Computed values

Crystal & Space group & System & experiment & Functional & Calculated smallest direct gap [eV] \\
\hline
Mg1 O2 Zn1 & P-4m2 & +2% (001) biaxial strain & Mg1 O2 Zn1 (alloy, P63mc): band gap 4.5 eV (film) & GW (G0W0@PBE) & 3.542 \\